Calculated properties

mBEEF run on trigonal BaMgO₂ in P3₁21 finished: volume = 17.0 Å³/atom
CHGNet 0.3.0+D3(BJ) (machine-learned potential) run on YInO3 in Pnma, +1.5% biaxial strain in the (001) plane finished: volume = 13.3 Å³/atom; vs experiment: unstrained YInO3 (P63cm): volume 13.86 Å³/atom (diffraction)
GGA-PBEsol run on monoclinic K₂HgSnSSe₃ in Cm finished: volume = 30.3 Å³/atom
HSE06 run on hexagonal Ag₃Zn in P6₃/mmc finished: volume = 16.9 Å³/atom
OFR2 run on hexagonal ZrGe in P6₃/mmc finished: volume = 21.0 Å³/atom
PBEsol+D3(BJ) run on rhombohedral RbSrCaO₆I in R3, 2.5 GPa finished: volume = 15.0 Å³/atom
GGA-PBEsol run on CaNiC2 in Amm2 finished: volume = 12.2 Å³/atom
MACE-MPA-0 (machine-learned potential) run on Ca2Zn3O5 in R3m finished: volume = 14.6 Å³/atom
GGA-PBEsol run on CsK2TlCl4 in P2/m finished: volume = 33.3 Å³/atom
GGA-PBEsol run on monoclinic MoPdSe₄ in P2₁/c finished: volume = 19.0 Å³/atom
BLYP run on ScTiPt4Al2 in P4/mmm finished: volume = 16.7 Å³/atom
PET-OMAD-S (machine-learned potential) run on ScMo2B4 in Immm finished: volume = 9.8 Å³/atom
SevenNet-0+D3(BJ) (machine-learned potential) run on rhombohedral MgCd₂Zn₂O₅ in R3m finished: volume = 13.8 Å³/atom
GGA-PBEsol run on rhombohedral KFe₂IO₆ in R3 finished: volume = 12.7 Å³/atom
r2SCAN+D3(BJ) run on tetragonal Ba₂InO₃Br in P4/nmm, -2% isotropic strain within the (001) plane finished: volume = 19.6 Å³/atom
r²SCAN run on tetragonal SrAl₃Si in I4mm finished: volume = 21.2 Å³/atom